DFT results

Q: What does MACE-MPA-0 (machine-learned potential) give for AlCuTi (Imma)?
A: The compression modulus is 121 GPa.

Q: What does DD-RSH-CAM give for InScB2N4 (I-42m)?
A: The calculated direct band gap is 3.824 eV.

Q: What does rVV10 give for Ge4SF6 (R3) (at 3 GPa) (remark: without LO-TO splitting)?
A: The ω_max(Γ) is 423 1/cm.

Q: What does HSE06 hybrid DFT give for ilmenite sodium niobium oxide?
A: The calculated direct band gap is 5.674 eV.
Measurements on NaNbO3 (Pbcm) find a smallest direct gap of 4.45 eV (295 K, spectroscopic ellipsometry).

Task: estimate the TM result for In5N2P2As (R3m).
Answer: DOS near E_F (about ±0.2 eV) 0.083 states/eV per atom

Q: What does mTASK give for B2 zirconium cobalt (remark: not the ground state)?
A: The DOS near E_F (about ±0.2 eV) is 0.366 states/eV per atom, the average v_F is 6.780 10⁵ m/s, the spin polarization ratio near the Fermi energy is 41.55 % and the maximum atom-resolved spin moment is 1.726 Bohr magnetons.

Task: estimate the DSH result for aluminium nitride (Fm-3m).
Answer: calculated electronic band gap 6.62 eV
Experiment gives AlN (phase not stated) a band gap of 6.2 eV (298 K, second group's measurement, ±0.1 eV, optical absorption).

Task: estimate the MACE-MPA-0 (machine-learned potential) result for carborundum (I2_12_12_1) (remark: doubtful: it relaxed to a cell whose proportions differ from the given one's by over 8%).
Answer: mean atomic volume 11.1 A^3/atom
Experiment gives SiC (R3m) a volume of 10.33 Å³/atom (diffraction).

Task: estimate the HISS+SOC result for BaB2SnO6 (R-3) (-1.5% biaxial strain in the (0001) plane).
Answer: calculated direct band gap 7.177 eV

Task: estimate the DFT (PBEsol) result for tetragonal zirconium oxide (+1% biaxial strain in the (100) plane) (remark: without LO-TO splitting).
Answer: ω_max(Γ) 637 1/cm
As measured, unstrained ZrO2 (tetragonal, P42/nmc) has a highest zone-centre phonon of 648 cm⁻¹ (powder, Raman spectroscopy).

Q: What does DFT (PBEsol) give for GaInNAs (R3m) (-3% biaxial strain in the (0001) plane, other dimensions held)?
A: The min. optical phonon freq. at Γ (imag. as negative) is 21.59 1/cm.

Q: What does HSE06 hybrid DFT give for ordered CdS0.25Te0.75 (I-42m)?
A: The calculated electronic band gap is 1.50 eV.

Q: What does HSE06 hybrid DFT give for ScAgGa (P-6m2)?
A: The mean atomic volume is 18.6 A^3/atom.

Q: What does DFT-LDA give for In3Ti (I4/mmm)?
A: The min. optical phonon freq. at Γ (imag. as negative) is 81.99 1/cm.

Q: What does optPBE-vdW give for Cu2AgI4 (P-42m)?
A: The DOS near E_F (about ±0.2 eV) is 0.782 states/eV per atom.

Task: estimate the DFT (PBEsol) result for InAu2Y (Fm-3m) (on the lattice of ZrAu2In).
Answer: DOS near E_F (about ±0.2 eV) 0.381 states/eV per atom, Drude plasma energy ħω_p averaged over directions 6.388 eV and ⟨ρλ⟩ (orientational average) 11.28 10⁻¹⁶ Ω m²

Q: What does r²SCAN-L give for TiNbCN (P-3m1)?
A: The mean atomic volume is 10.8 A^3/atom.

Q: What does r2SCAN meta-GGA give for TaLuN2O (Fmm2)?
A: The m_e* is 0.52 m₀.

Task: estimate the HSE06 hybrid DFT result for Sr2AgLiAs2 (P-4m2).
Answer: mixing enthalpy with respect to P4/nmm LiSrAs and P4/nmm AgSrAs -14.66 meV/atom

Q: What does HSE06 hybrid DFT give for AlIn3Se4 (Pm-3m) (remark: doubtful: the cell and its end members may not have kept one structure)?
A: The mixing enthalpy with respect to Fm-3m InSe and Fm-3m AlSe is 36.24 meV/atom.

Task: estimate the DFT (PBEsol) result for ZnAu2InBa (I-4m2).
Answer: DOS near E_F (about ±0.2 eV) 0.548 states/eV per atom, Hill-averaged shear modulus G_H 15.95 GPa, VRH Young's modulus 44.28 GPa, elastic stiffness c11 85.15 GPa, elastic stiffness c12 47.77 GPa and elastic stiffness c13 61.16 GPa

Q: What does DFT-LDA give for Au4CaBaSi4 (Cmmm) (remark: doubtful: it includes the strain energy of another functional's geometry)?
A: The mixing enthalpy with respect to I4/mmm CaAu2Si2 and I4/mmm BaAu2Si2 is 12.47 meV/atom.

Task: estimate the PET-OMat-S (machine-learned potential) result for SnCuNi2 (I4/mmm).
Answer: min. optical phonon freq. at Γ (imag. as negative) 143.0 1/cm

Task: estimate the r²SCAN+rVV10 result for AlFe4VSi2 (R-3m) (-1.5% biaxial strain in the (10-10) plane).
Answer: mean atomic volume 10.4 A^3/atom